Crystal & Space group & Case & Theory & Remark & Result & experiment \\
\hline
In4AlN5 & R3m & - & DFT-PBEsol & - & atomic volume 14.5 A^3/atom & - \\
Mg4HgO5 & I4/m & - & DFT-r2SCAN & - & electron band mass 0.32 m_0 & - \\
triclinic AlAs$_{4}$Ga$_{3}$In$_{2}$P$_{2}$ & P1, triclinic & - & DFT-PBEsol & - & electron band mass 0.06 m_0 & - \\
TaNbRu3 & Cmcm & - & DFT (LDA) & - & electronic density of states near the Fermi level (within about 0.4 eV) 0.726 states/eV per atom & - \\
orthorhombic Au$_{5}$Mn & Cmmm, orthorhombic & - & DFT-PBEsol & - & lowest zone-center optical phonon frequency (negative if imaginary) 62.32 cm^-1 & - \\
Mg2SiO4 & P-3m1 & +1.2% uniaxial strain along [11-20] & DFT-PBEsol & - & atomic volume 10.5 A^3/atom & unstrained Mg2SiO4 (Pnma): volume = 10.37 Å³/atom (diffraction) \\
trigonal AlGaN$_{3}$Sc & P3m1, trigonal & uniaxial strain ε = +1% along [1$\bar{1}$00] & PET-OMat-S (machine-learned potential) & - & energy difference ΔE with respect to the unstrained lattice 1.027 meV per atom; uniaxial normal stress (compression negative) 3.215 GPa & - \\
rhombohedral AlNZr$_{2}$ & R$\bar{3}$m, rhombohedral & - & DFT-r2SCAN & - & electronic density of states near the Fermi level (within about 0.2 eV) 0.356 states/eV per atom; average v$_{F}$ 4.994 10⁵ m/s; G$_{H}$ 85.12 GPa; modulus of elasticity (Hill average) 213.5 GPa; elastic stiffness c11 284.3 GPa; elastic stiffness c12 64.50 GPa & - \\
trigonal LaPtSb & P3m1, trigonal & - & BEEF-vdW & - & product of resistivity and electron mean free path in the ab plane 39.45 10⁻¹⁶ Ω m²; c-axis resistivity–mean free path product 27.74 10⁻¹⁶ Ω m² & - \\
cubic Ca$_{6}$HfO$_{8}$ & Fm$\bar{3}$m, cubic & - & r2SCAN+D3(BJ) & - & calculated direct band gap 4.701 eV & - \\
trigonal CGe$_{7}$ & P3m1, trigonal & - & DFT-PBEsol & - & incompressibility 78 GPa & - \\
monoclinic CdHg$_{3}$Se$_{6}$Zn$_{2}$ & Cm, monoclinic & - & DFT (LDA) & doubtful: it includes the strain energy of another functional's geometry & enthalpy of mixing ΔH$_{mix}$ from the P3m1 end members Hg$_{2}$ZnSe$_{3}$ and Cd$_{2}$ZnSe$_{3}$ 0.963 meV per atom & - \\
cubic FeNbV$_{2}$ & Fm$\bar{3}$m, cubic & - & DFT-HSE06 & - & atomic volume 13.1 A^3/atom & - \\
orthorhombic O$_{3}$PtSr & Cmcm, orthorhombic & - & GAM & without LO-TO splitting & top zone-centre optical mode 522 cm^-1 & - \\
rhombohedral Cd$_{5}$Se$_{3}$Te$_{2}$ & R3m, rhombohedral & uniaxial strain ε = -0.75% along [0001] & DFT-PBEsol & - & lowest zone-center optical phonon frequency (negative if imaginary) 20.62 cm^-1 & - \\
cubic AgLuMg$_{2}$ & F$\bar{4}$3m, cubic & - & DFT-r2SCAN & - & atomic volume 21.3 A^3/atom & - \\
orthorhombic Cd$_{4}$HgS$_{4}$Te & Imm2, orthorhombic & -2% biaxial strain parallel to (001) & DFT-r2SCAN & - & lowest zone-center optical phonon frequency (negative if imaginary) 25.44 cm^-1 & - \\
TlPS2Se2 & P1 & on the lattice of InPS2Se2 & DFT-PBEsol & without LO-TO splitting & top zone-centre optical mode 523 cm^-1 & - \\
CsBaSb & P4/nmm & - & optB88-vdW & - & calculated direct band gap 1.016 eV & - \\
cubic AlAu$_{4}$Ga$_{3}$Mg$_{4}$ & P$\bar{4}$3m, cubic & - & DFT-HSE06 & - & heat of formation -0.39 eV atom⁻¹ & - \\
rhombohedral La1 Li1 Se2 & R$\bar{3}$m & - & DFT-PBEsol & - & elastic Debye temperature θ$_{D}$ 231.5 K & - \\
rhombohedral CuNi$_{2}$PdSc$_{4}$ & R$\bar{3}$m, rhombohedral & +3% [0001]/[1$\bar{1}$00] shear strain & DFT-r2SCAN & - & electronic density of states near the Fermi level (within about 0.2 eV) 0.628 states/eV per atom; energy difference ΔE with respect to the unstrained lattice 2.273 meV per atom; shear stress 1.444 GPa & - \\
NaCa4B3N6 & Im-3m & - & DD-RSH-CAM & - & calculated E$_{gap}$ 3.91 eV & - \\
tetragonal Cu$_{2}$NbRu & P4/mmm, tetragonal & - & PET-MAD-S 1.6 (machine-learned potential) & - & lowest zone-center optical phonon frequency (negative if imaginary) 139.9 cm^-1 & - \\
MgBi2Te4 & R-3m & +2.4% shear strain between [0001] and [1-100] & GFN1-xTB (tight binding) & - & energy difference ΔE with respect to the unstrained lattice 1.193 meV per atom; shear stress 0.677 GPa & - \\
thortveitite-type indium disilicate & - & uniaxially strained by -2.4% along [010], zero transverse strain & G0W0+BSE & - & RI at 589 nm (incl. excitons) 1.838 & - \\
B2 RhY & - & - & DFT-PBEsol & - & electronic density of states near the Fermi level (within about 0.2 eV) 0.525 states/eV per atom; average v$_{F}$ 4.881 10⁵ m/s; G$_{H}$ 37.93 GPa; modulus of elasticity (Hill average) 103.0 GPa; elastic stiffness c11 166.7 GPa; elastic stiffness c12 98.80 GPa & - \\
Na2ZnSnTe4 & I-4 & - & DFT-r2SCAN & without LO-TO splitting & top zone-centre optical mode 186 cm^-1 & - \\
tetragonal Pt$_{2}$RhSn & P4/mmm, tetragonal & uniaxial strain ε = -2.4% along [110] & DFT-r2SCAN & - & lowest zone-center optical phonon frequency (negative if imaginary) 96.94 cm^-1 & - \\
trigonal CaF$_{6}$InV & P312, trigonal & uniaxial strain ε = -0.75% along [0001] & r2SCAN+rVV10 & - & maximum local spin moment 1.646 μB & - \\
tetragonal MgRh$_{3}$V$_{2}$ & P4/mmm, tetragonal & - & DFT-HSE06 & - & atomic volume 13.9 A^3/atom & - \\
hexagonal BNbNi & P$\bar{6}$2m, hexagonal & - & DFT-PBEsol & - & elastic stiffness c44 184.7 GPa; isotropic Poisson ratio (VRH) 0.283; longitudinal sound velocity v$_{l}$ (polycrystalline) 7.428 km/s; transverse wave speed c$_{T}$ in a polycrystalline solid 4.088 km/s; elastic Debye temperature θ$_{D}$ 613.0 K & - \\